DFT results

cubic strontium stannate by MACE-MPA-0 (machine-learned potential) → longitudinal sound speed in the polycrystalline material 6.457 km s⁻¹, S-wave velocity of the polycrystalline material 3.748 km s⁻¹, θ_D from the mean sound velocity 515.3 K
MgCNi3 (Pm-3m) by MACE-MPA-0 (machine-learned potential) → longitudinal sound speed in the polycrystalline material 6.375 km s⁻¹, S-wave velocity of the polycrystalline material 3.290 km s⁻¹, θ_D from the mean sound velocity 492.0 K; vs experiment: Debye temperature 280 K (cubic anti-perovskite)
In3P2Sb (C2221) by PET-MAD-S 1.6 (machine-learned potential) → longitudinal sound speed in the polycrystalline material 4.240 km s⁻¹, S-wave velocity of the polycrystalline material 2.290 km s⁻¹, θ_D from the mean sound velocity 249.2 K
β-mercury sulfide by PET-OMat-S (machine-learned potential) → longitudinal sound speed in the polycrystalline material 3.128 km s⁻¹, S-wave velocity of the polycrystalline material 1.554 km s⁻¹, θ_D from the mean sound velocity 173.2 K; vs experiment: HgS (cinnabar, P3121): longitudinal speed of sound 2.4 km/s, transverse speed of sound 1.27 km/s; HgS (phase not stated): Debye temperature 152 K (calorimetric, extrapolated to 0 K)
FeIrMn2 (Fm-3m) by SevenNet-0 (machine-learned potential) → longitudinal sound speed in the polycrystalline material 4.695 km s⁻¹, S-wave velocity of the polycrystalline material 1.925 km s⁻¹, θ_D from the mean sound velocity 276.1 K
MnZnTe2 (R-3m) by DFT (PBE) → longitudinal sound speed in the polycrystalline material 3.505 km s⁻¹, S-wave velocity of the polycrystalline material 1.825 km s⁻¹, θ_D from the mean sound velocity 209.1 K
spinel cadmium aluminum selenide by PET-OMAD-S (machine-learned potential) → longitudinal sound speed in the polycrystalline material 4.514 km s⁻¹, S-wave velocity of the polycrystalline material 2.296 km s⁻¹, θ_D from the mean sound velocity 271.0 K
B20 nickel monosilicide by PET-MAD-S 1.6 (machine-learned potential) → longitudinal sound speed in the polycrystalline material 5.381 km s⁻¹, S-wave velocity of the polycrystalline material 1.633 km s⁻¹, θ_D from the mean sound velocity 247.8 K; vs experiment: NiSi (Pnma): Debye temperature 497 K (single crystal, calorimetric, T^3 term of the low-temperature specific heat)